r2SCAN meta-GGA predicts that Ru3Mo4 (I4/mmm, #139) has a ρ of 10.85 g/cm^3, an average nearest-neighbour interatomic distance of 2.632 Å, a unit cell dimension a of 3.148 Å, a lattice parameter c of 21.21 Å and a ⟨d⟩ from the Ru site to its 8 NNs of 2.714 Å.
DFT (PBEsol) predicts that BaGeAs2O8 (C2/m, #12) (biaxial ε∥ = +1.6%, (001) plane) has a V/N of 14.3 A^3/atom.
DFT (PBEsol) gives TaVS5 (P-1, #2) a DOS near EF (about ±0.4 eV) of 0.514 states/eV per atom.
rVV10 predicts that C12H16Cl2AuN4O2 (P-1, #2) has a V/N of 10.0 A^3/atom.
RS-DDH gives GeH4 (C2/c) a calculated E_gap of 2.93 eV.
PBEsol+DMFT predicts that VCo6Ge (P4/mmm, #123) (biaxial ε∥ = -1%, (001) plane) has a largest screened d-shell local moment in the paramagnetic phase of 0.764 μ_B, a maximum instantaneous local moment of a d shell of 1.846 μ_B and a m*/m_band of 1.736.
r2SCAN meta-GGA gives Ag3PSe4 (Pmn21, #31) (biaxial ε∥ = -1.5%, (001) plane) a calculated direct gap Eg,dir of 1.022 eV.
DFT (PBEsol) gives CoPd (R-3m, #166) a unit cell dimension a of 2.637 Å, a lattice parameter c of 12.68 Å, a ρ of 10.78 g/cm^3, an average nearest-neighbour interatomic distance of 2.605 Å, a minimum first-shell distance around Pd of 2.605 Å and a distance from Pd to its farthest first-shell neighbor of 2.637 Å.
HSE06+D3 predicts that La2SnBr2 (R-3m, #166) has an electron band mass of 0.35 m_e.
r2SCAN meta-GGA predicts that Sc4SbTe4 (I4/m) has a ρ of 5.332 g/cm^3, an average nearest-neighbour interatomic distance of 2.875 Å, a unit cell dimension a of 9.238 Å, a lattice parameter c of 5.926 Å and a ⟨d⟩ from the Sb site to its 4 NNs of 2.828 Å.
MACE-MPA-0 (machine-learned potential) gives CsHgNO3Cl2 (P63/mmc, #194) a formation enthalpy of -1.02 eV/atom.
r2SCAN meta-GGA predicts that CuGaF4 (P-43m, #215) (under 4 GPa pressure) has a DOS near EF (about ±0.2 eV) of 1.233 states/eV per atom.
HSE06+D3 gives C2HgN2O2 (Cmce, #64) a unit cell dimension a of 5.570 Å, a b-axis lattice constant of 10.56 Å, a lattice parameter c of 7.647 Å, a ρ of 4.204 g/cm^3, an average nearest-neighbour interatomic distance of 1.301 Å and a minimum first-shell distance around Hg of 2.021 Å. As measured, it has a = 5.47, b = 10.376, c = 7.7 Å (295 K, X-ray diffraction, on the paper's own axes) and a density of 4.42 g/cm³ (fulminate).
HSE06 hybrid DFT predicts that Rh7Ag (Fm-3m, #225) (biaxial ε∥ = +1.2%, (001) plane) has a DOS near EF (about ±0.2 eV) of 0.897 states/eV per atom, an E(ε) − E(0) of 3.919 meV per atom and a mean in-plane stress (negative in compression) of 3.776 GPa.
DFT (PBEsol) gives CrVHfN3 (P3m1, #156) a transverse elastic wave velocity in the polycrystal of 4.104 km s⁻¹ and a Debye temperature ΘD from the average sound velocity of 641.7 K.
r2SCAN meta-GGA predicts that Fe3Ir (Immm, #71) has a V/N of 12.7 A^3/atom.
SevenNet-l3i5 (machine-learned potential) predicts that Ca2Fe2Cu (Immm, #71) (remark: not the ground state; doubtful: it relaxed to a cell whose proportions differ from the given one's by over 8%) has a bulk modulus B of 44 GPa.
DFT (PBEsol) gives RbV2S2O (P4/mmm) a calculated E_gap of 0.00 eV.
r2SCAN meta-GGA gives NbSe (P63/mmc, #194) a calculated E_gap of 0.00 eV.
DFT (PBEsol) predicts that K4Na2PBi (P-6m2) has a softest optical mode frequency at q = 0 (negative if unstable) of 48.17 1/cm.
MACE-MPA-0 (machine-learned potential) gives V4C2InSn (P-6m2, #187) (remark: without LO-TO splitting) a highest phonon wavenumber at q = 0 (without LO–TO splitting) of 518 1/cm.
PET-OMat-S (machine-learned potential) predicts that TiAu3 (Pmmn, #59) has a V/N of 17.2 A^3/atom.
M06-2X predicts that Sn2GeS6 (R-3, #148) has a calculated direct gap Eg,dir of 4.828 eV.
r²SCAN+D3(BJ) gives SnS2 (P-6m2, #187) a photon energy at which the absorption coefficient reaches 10 μm⁻¹ of 2.025 eV, a spectral reflectance at 589 nm of 29.65 %, an optical constant n at 589 nm of 3.276, an optical constant n at 193 nm of 2.552 and an imaginary refractive index (193 nm) of 2.325. When SnS2 (P-3m1) is measured, the refractive index is 2.85 (in the basal plane).